Calculated properties

According to PET-OMat-S+D3(BJ) (machine-learned potential), Mg4HgSeTe4 [I-4] has a shear modulus (Hill average) of 12.08 GPa, a Young's modulus (Hill average) of 32.93 GPa, an elastic constant C11 of 52.97 GPa, an elastic constant C12 of 31.66 GPa, an elastic constant C13 of 35.54 GPa and an elastic constant C33 of 49.29 GPa. At the LAK level, Bi substituting for Cd in CdAl2SnO6 [P-3m1] (1 in 4) (remark: doubtful: it includes the strain energy of another functional's geometry) shows a substitution energy of 0.55 eV. According to DFT-LDA, Ag substituting for Ni (site 4 of 4) in MnFe2Ni9 [Cmmm] (11.1% Ag) has a density of states within about 0.4 eV of the Fermi level of 0.860 states/eV per atom, a spin polarisation near the Fermi level of -41.38 %, a net spin moment of the cell of 13.92 μB and a largest spin moment on one atom of 3.474 μB. According to HSEsol, the (1 0 0) Pb4SnSe2Te3 surface [I4mm] (6.7 Å film) has an ionization potential of 4.54 eV. According to r2SCAN meta-GGA, the V_Al× defect in CrAl [P4/nmm] (32-atom cell) has a mean outward shift of the defect site's first shell of neighbours of -0.028 Å and a largest shift of a host atom of 0.122 Å. According to SG4, TiTa2W5 [I4/mmm] has a density of states within about 0.4 eV of the Fermi level of 0.851 states/eV per atom. At the r2SCAN meta-GGA level, NbIr5 [P2/m] shows a density of states within about 0.4 eV of the Fermi level of 0.637 states/eV per atom, a shear modulus (Hill average) of 211.8 GPa, a Young's modulus (Hill average) of 527.2 GPa, a Poisson's ratio (Hill average) of 0.244, a longitudinal speed of sound in a polycrystal of 5.610 km/s and a transverse speed of sound in a polycrystal of 3.262 km/s. At the HSE06 hybrid DFT level, the Ni_Cu defect in BaCuSn [P63/mmc] (1 in 8) shows a substitution energy of 0.46 eV. At the HSE06 hybrid DFT level, the (1 1 0) lithium gallate surface [I-42d] (4.7 Å film) shows an electron affinity of 2.76 eV. According to SCAN+rVV10, the (1 0 0) In2AlPAs2 surface [I-4m2] (6.2 Å film) (remark: doubtful: it includes the strain energy of another functional's geometry) has a surface energy of 0.85 J/m². At the MACE-MPA-0 (machine-learned potential) level, NaCl-type uranium arsenide shows a volume of 24.1 Å³ per atom. In experiments on UAs (Fm-3m), the volume is 23.96 Å³/atom (diffraction). At the DFT (PBEsol) level, the (0 1 0) ordered CaGa1.5Al0.5 surface [Cm] (9.0 Å film) shows a density of states within about 0.2 eV of the Fermi level of 0.527 states/eV per atom. At the DFT-LDA level, the Co_In defect (next to 1 Ga and 3 S) in InGaSSe [R3m] (12.5% Co) shows a net spin moment of the cell of 2.018 μB and a largest spin moment on one atom of 1.853 μB. At the PBEsol+DMFT level, Ag substituting for Fe (next to 8 Fe) in Fe3Ge [Fm-3m] (1 in 24) shows a largest lasting moment of a d shell in the paramagnet of 2.349 μB and a largest instantaneous moment of a d shell of 2.608 μB. At the DFT (PBEsol) level, a neutral F interstitial in Cs3IrF6 [C2/m] (30-atom cell) shows a net spin moment of the cell of 1 μB. At the r²SCAN+rVV10 level, the (11-20) surface of SrAl [R-3m] (11.2 Å film) shows a surface energy of 0.81 J/m². At the HSE06 hybrid DFT level, the Te_Ti defect in CaTi2O4 [Cmcm] (1 in 12) (remark: doubtful: the cell isn't fully relaxed) shows a density of states within about 0.4 eV of the Fermi level of 0.056 states/eV per atom. According to MEAM (force field), Co2Fe3Ni3 [P4mm] has a volume of 11.4 Å³ per atom. At the PET-OMAD-S (machine-learned potential) level, the (010) surface of InGaNAs [Cm] (3.7 Å film) shows a surface energy of 0.29 J/m². According to GAM, the V_Pt× defect (site 1 of 5) in RuPt14Pd [P4/mmm] (32-atom cell, from the pure elements) (remark: doubtful: it includes the strain energy of another functional's geometry) has a formation energy of 0.76 eV. At the DFT (PBEsol) level, the V_Ga× defect (site 2 of 3) in Ca4MgGa3 [P4/mmm] (32-atom cell) shows a density of states within about 0.4 eV of the Fermi level of 0.519 states/eV per atom. According to evGW@r²SCAN, the V_S× defect (site 3 of 7) in MgZn7S7Te [P1] (32-atom cell) has a calculated widest gap near the Fermi level of 2.373 eV and a calculated gap between filled and empty levels of 2.373 eV. According to DFT (PBEsol), the O_i× defect in RbLiTe [P4/nmm] (48-atom cell, from the pure elements) has a formation energy of -1.20 eV. According to r2SCAN meta-GGA, CoCu2Al4 [R-3m] has a formation energy of -0.13 eV per atom.